DFT results

Experiment gives unstrained Cu3PSe4 (Pmn21) a volume of 20.39 Å³/atom (diffraction). We ran r²SCAN on enargite-type Cu3PSe4 (-2% biaxial strain in the (001) plane) and found that its volume per atom is 19.8 Å3/atom.
We ran mBEEF on Co2O4PdSi (Fmm2) (+3% biaxial strain in the (001) plane) and found that its volume per atom is 12.2 Å3/atom.
We ran PBEsol on Al2LaO6Y (Pmma) (Pmma order with 67% unlike pairs) and found that its volume per atom is 10.5 Å3/atom.
When scheelite SrWO4 (I41/a) (+1.5% uniaxial strain along [110]) is calculated with r²SCAN, the volume per atom is 14.8 Å3/atom.
We ran CHGNet 0.3.0 (machine-learned potential) on Al5B2P7 (R3m) (at 4 GPa) and found that its volume per atom is 17.1 Å3/atom.
We ran SevenNet-0 (machine-learned potential) on O7Si2Sr3 (I4/mmm) and found that its volume per atom is 11.4 Å3/atom.
When Ca3MgMo4O16 (C2) is calculated with r²SCAN, the volume per atom is 12.3 Å3/atom.
When Ti4PtSe10 (P-3m1) is calculated with r²SCAN+D3(BJ), the volume per atom is 21.9 Å3/atom.